Calculated properties

| Compound | Symmetry | Case | Method | Remark | Result | measured |
|---|---|---|---|---|---|---|
| LiV<sub>2</sub>P<sub>2</sub>O<sub>8</sub> | P2<sub>1</sub> | - | r2SCAN | - | maximum spin magnetic moment on a single atom 2.500 μB | - |
| CaMn<sub>2</sub>Sb<sub>2</sub> | P-3m1 | under 6 GPa pressure | r2SCAN | - | maximum spin magnetic moment on a single atom 4.091 μB | CaMn2Sb2 (trigonal CaAl2Si2-type, P-3m1) at ambient pressure: ordered moment 2.8 μB (for Mn, neutron diffraction) |
| copper(I) chromite | C2/m | -1% biaxial strain parallel to (001) | mBJ | - | maximum spin magnetic moment on a single atom 2.708 μB | unstrained CuCrO2 (R-3m): ordered moment 2.8 μB (single crystal, for Cr, 5 K, neutron diffraction) |
| SbFeO<sub>3</sub> | R3c | +1% biaxial strain parallel to (0001) | LDA+U | - | maximum spin magnetic moment on a single atom 4.221 μB | - |
| ordered MnS<sub>0.5</sub>Te<sub>0.25</sub>Se<sub>0.25</sub> | P-6m2 | - | PBEsol | not the ground state | maximum spin magnetic moment on a single atom 3.516 μB | - |
| Nb3Ni20C6 | Fm-3m | - | PBE | - | maximum spin magnetic moment on a single atom 0.000 μB | - |
| BaBi<sub>2</sub>Mn<sub>2</sub>O<sub>8</sub> | R-3 | - | PBE+U | - | maximum spin magnetic moment on a single atom 3.030 μB | - |
| EuCo2Ge2 | I4/mmm | - | PBE | - | maximum spin magnetic moment on a single atom 6.463 μB | - |
| Li<sub>2</sub>MnCl<sub>4</sub> | Fmmm | -1.5% biaxial strain parallel to (001) | PBEsol | - | maximum spin magnetic moment on a single atom 4.508 μB | - |
| CrVO<sub>3</sub> | R32 | +2% biaxial strain parallel to (0001) | PBE | - | maximum spin magnetic moment on a single atom 2.654 μB; elastic strain energy 5.060 meV atom⁻¹; average in-plane normal stress (+ tensile, − compressive) 4.385 GPa | - |
| scandium chromite | R3c | FM spin arrangement | HSEsol | - | maximum spin magnetic moment on a single atom 2.896 μB | ScCrO3 (Pnma): ordered moment 2.7 μB (for Cr, 1.5 K, neutron powder diffraction) |
| K<sub>3</sub>CrO<sub>3</sub> | I-43m | - | PBE+U | - | maximum spin magnetic moment on a single atom 2.850 μB | - |
| Cr2BiCo3O8 | R-3m | - | r2SCAN | - | maximum spin magnetic moment on a single atom 2.660 μB | - |
| nickelous carbonate | R-3c | -0.5% biaxial strain parallel to (0001) | WC | - | maximum spin magnetic moment on a single atom 1.541 μB | NiCO3 (R-3c): ordered moment 1.9 μB (for Ni, at 4.5 K, by neutron diffraction, on a powder) |
| Pb<sub>2</sub>TiRuO<sub>6</sub> | I4/m | - | HSE06 | - | maximum spin magnetic moment on a single atom 1.149 μB | - |
| Ca2Co2In | C2 | - | PBE | - | maximum spin magnetic moment on a single atom 0.910 μB | - |
| Co<sub>3</sub>Sn<sub>2</sub>O<sub>8</sub> | P2<sub>1</sub>/c | - | PBE+U | - | maximum spin magnetic moment on a single atom 2.910 μB | - |
| CaFe6Bi2 | P3m1 | - | PBE | - | maximum spin magnetic moment on a single atom 2.720 μB | - |
| 2H-barium manganese trioxide | P6<sub>3</sub>/mmc | - | PBE | not the ground state | maximum spin magnetic moment on a single atom 2.875 μB | ordered moment 1.31 μB (for Mn, 1.7 K, neutron powder diffraction) |
| Sr<sub>2</sub>HfFeO<sub>6</sub> | Fm-3m | ferromagnetic (111) planes stacked antiferromagnetically | PBE | - | maximum spin magnetic moment on a single atom 1.574 μB; E − E<sub>FM</sub> (reference started ferromagnetic) 49.57 meV per Fe atom | - |
| CsFeTa<sub>2</sub>O<sub>7</sub> | Pmc2<sub>1</sub> | - | r2SCAN | - | maximum spin magnetic moment on a single atom 4.060 μB | - |
| Rb2CuCl4 | Cmce | +2% biaxial strain in the (001) plane | PBEsol | - | maximum spin magnetic moment on a single atom 0.497 μB; elastic strain energy 2.125 meV atom⁻¹; average in-plane normal stress (+ tensile, − compressive) 0.667 GPa | - |
| TiVO4 | I-4m2 | -3.6% uniaxial strain along [001] | LDA | - | maximum spin magnetic moment on a single atom 0.973 μB | - |
| ordered Na<sub>0.5</sub>Li<sub>0.5</sub>CrF<sub>4</sub> | Immm | - | PBEsol | - | maximum spin magnetic moment on a single atom 2.315 μB | - |
| CdCo<sub>2</sub>Al<sub>2</sub>O<sub>7</sub> | C2/c | - | PBE+U | - | maximum spin magnetic moment on a single atom 3.020 μB | - |
| FeZn3Si2O8 | P21/c | - | r2SCAN | - | maximum spin magnetic moment on a single atom 3.650 μB | - |
| KMnF<sub>5</sub> | Cmce | - | r2SCAN | - | maximum spin magnetic moment on a single atom 2.790 μB | - |
| TiFeTe<sub>4</sub> | P2/m | - | HSE06 | not the ground state | maximum spin magnetic moment on a single atom 2.754 μB | - |
| K<sub>3</sub>Mn<sub>6</sub>O<sub>13</sub> | C2/m | - | PBE+U | - | maximum spin magnetic moment on a single atom 3.460 μB | - |
| BaNi2P2O8 | R-3 | - | vdW-DF-cx | - | maximum spin magnetic moment on a single atom 1.546 μB | ordered moment 2 μB (for Ni, 4.2 K, neutron diffraction) |
| cobaltous chloride | - | nanosheet, uniaxial strain ε<sub>yy</sub> = +2%, y in-plane and ⊥ shortest lattice vector | HSEsol | - | maximum spin magnetic moment on a single atom 2.672 μB | - |
| Mg<sub>2</sub>Cr<sub>2</sub>Nb<sub>2</sub>O<sub>9</sub> | C2 | - | r2SCAN | - | maximum spin magnetic moment on a single atom 3.590 μB | - |